Formula & Symmetry & Theory & Remark & Result & experiment \\
\hline
tetragonal FeCuSb & P4/nmm & GGA-PBE & - & magnetic moment 0.77 μB per atom & saturation moment per atom 0.5667 μB (polycrystal, 2 K, SQUID magnetometry) \\
monoclinic Mn2ReCl7 & C2 & r²SCAN+rVV10 & - & density 4.14 g/cm³; energy above competing phases 149 meV/atom; cohesive energy 3.63 eV/atom & - \\
tetragonal Ba2HoCu3O6 & P4/mmm & HSE & 4f moments left out & largest atomic moment 0.67 μB; magnetisation 0.00 T & - \\
TlCdI3 & Cc & r²SCAN & - & formation energy -0.69 eV per atom & - \\
monoclinic SrMnO2 & P2/m & r²SCAN+U & - & largest atomic moment 4.30 μB; magnetisation 0.00 T; lead of parallel spins over the best other order -53 meV per magnetic atom & - \\
tetragonal RbAuI2 & I-42m & r²SCAN+rVV10 & - & shear modulus 5 GPa; Young's modulus 14 GPa & - \\
Tl4BaSnTe4 & R-3m & r²SCAN+rVV10 & - & formation energy -0.66 eV per atom & - \\
monoclinic Li3Co2Fe2O8 & C2/m & r²SCAN+U & - & magnetic moment 0.00 μB per atom & - \\
hexagonal YCuSi & P63/mmc & r²SCAN & - & density 5.37 g/cm³; energy above competing phases -66 meV/atom; cohesive energy 4.97 eV/atom; states at Fermi level 0.41 per eV per atom & - \\
rhombohedral Nb2AsTe2 & R-3m & r²SCAN+rVV10 & - & formation energy -0.54 eV per atom & - \\
Lu3TlB & Pm-3m & r²SCAN & - & density 10.55 g/cm³; cohesive energy 4.60 eV/atom; states at Fermi level 0.755 per eV per atom & - \\
monoclinic Lu2Y6Ge3I8 & P2/m & r²SCAN+rVV10 & - & density 5.65 g/cm³; energy above competing phases 44 meV/atom; cohesive energy 4.43 eV/atom; states at Fermi level 0.40 per eV per atom & - \\